Calculated properties

tetragonal InTlSe₂ / BEEF-vdW / unit-cell edge length a 8.355 Å / cell parameter along the c axis 7.035 Å; vs experiment: a = 8.075 Å
PdTe2 (P-3m1) / OFR2 / unit-cell edge length a 4.038 Å / cell parameter along the c axis 5.135 Å; vs experiment: a = 4.037, c = 5.132 Å (merenskyite)
cubic CoO (Fm3̄m) / optB88-vdW / E_form -0.83 eV atom⁻¹; vs experiment: formation enthalpy = -237.9 kJ/mol
monoclinic KClO₃ / MS2 / volume 17.5 Å3/atom; vs experiment: volume = 17.05 Å³/atom (diffraction)
A15 V3Sn (Pm-3n) / vdW-DF-cx / volume 14.8 Å3/atom; vs experiment: volume = 15.23 Å³/atom (diffraction)
orthorhombic Ga₂SrS₄ (Fddd) / r2SCANh / unit-cell edge length a 12.237 Å / cell parameter along the b axis 20.578 Å / cell parameter along the c axis 21.022 Å; vs experiment: a = 12.222, b = 20.501, c = 20.843 Å (orthorhombic layered, single crystal, 293 K, Fddd setting, single-crystal XRD, on the paper's own axes)
FeB-type TiSi (Pnma) / PET-OMATPES (a learned potential that was trained on r2SCAN), at its own relaxed structure and not DFT's / volume 14.8 Å3/atom
orthorhombic Ta₂CaO₆ / PBE+D3 / high-frequency dielectric constant 4.92
cubic ZnLi₂Ge (F4̄3m) / HSE06 / volume 14.3 Å3/atom; vs experiment: volume = 14.28 Å³/atom (diffraction)
scheelite GdLiF₄ / BLYP / bulk modulus 72 GPa; vs experiment: bulk modulus = 76 GPa (Birch-Murnaghan fit)
A15 Cr3Ga (Pm-3n) / PET-OMATPES (a learned potential that was trained on r2SCAN), at its own relaxed structure and not DFT's / volume 11.8 Å3/atom; vs experiment: volume = 12.58 Å³/atom (diffraction)
Fe2SiO4 (Pnma) / PBE0 / shear modulus (isotropic average) 45.3 GPa / isotropic Young's modulus 123 GPa / orientation-averaged Poisson's ratio 0.351 / stiffness matrix element C11 172 GPa / stiffness matrix element C12 96.0 GPa / stiffness matrix element C13 92.5 GPa; vs experiment: shear modulus = 50 GPa (fayalite), Young's modulus = 141 GPa (296 K, from the bulk modulus and Poisson's ratio measured by Chung), Poisson's ratio = 0.336 (300 K, isotropic aggregate average, from elastic constants)
cubic perovskite MgKF₃ / RPBE / total (electronic + ionic) dielectric constant 7.9; vs experiment: static permittivity = 5.98
spinel Cr₂FeO₄ / LDA / bulk modulus 213 GPa; vs experiment: bulk modulus = 203.3 GPa (chromite, spinel, single crystal, 298 K, adiabatic)
chalcopyrite GaCuS₂ (I4̄2d) / vdW-DF2 / unit-cell edge length a 5.536 Å / cell parameter along the c axis 10.921 Å; vs experiment: a = 5.35 Å (chalcopyrite, 300 K)
spinel Cr₂CdS₄ / PBE+D3 (remark: D3 may have made this false) / net magnetic moment μ 0.86 Bohr magnetons per atom; vs experiment: net moment = 0.857 μB/atom (at 2 K, by SQUID magnetometry, on a single crystal)
orthorhombic ScSI (Pmmn), on the r2SCAN+rVV10 structure / LC-ωPBE / calculated min. direct gap 7.45 eV
CoPt3 (Pm-3m) / rev-vdW-DF2 / volume 14.4 Å3/atom; vs experiment: volume = 14.06 Å³/atom (diffraction)
monoclinic CrLiGe₂O₆ (P2₁/c) / PBE0 / stiffness matrix element C33 172 GPa / stiffness matrix element C44 65.3 GPa / stiffness matrix element C66 74.1 GPa
B2 CoTi / r²SCAN / stiffness matrix element C33 281 GPa / stiffness matrix element C44 91.9 GPa / stiffness matrix element C66 91.9 GPa; vs experiment: C44 = 68 GPa (rectangular parallelepiped resonance)
half-Heusler ZnLiP / r2SCAN+rVV10 / volume 15.3 Å3/atom; vs experiment: volume = 16.08 Å³/atom (diffraction)
rock-salt HfN (Fm3̄m) / r²SCAN / volume 11.6 Å3/atom; vs experiment: volume = 11.53 Å³/atom (diffraction)
cubic perovskite KMnF3 (Pm-3m) / r2SCAN+rVV10 / shear modulus (isotropic average) 31.8 GPa / isotropic Young's modulus 83.4 GPa / orientation-averaged Poisson's ratio 0.309 / stiffness matrix element C11 133 GPa / stiffness matrix element C12 42.6 GPa / stiffness matrix element C13 42.6 GPa; vs experiment: shear modulus = 32.5 GPa (VRH average of elastic constants of Aleksandrov et al.), Poisson's ratio = 0.294 (perovskite, single crystal, 298 K, Hill average of single-crystal constants, ultrasonic pulse), C11 = 114.6 GPa (perovskite, single crystal, 298 K, Brillouin light scattering), C12 = 39.7 GPa (perovskite, 293 K, sound velocity)
211 MAX phase AlV₂C / MS2 / volume 11.8 Å3/atom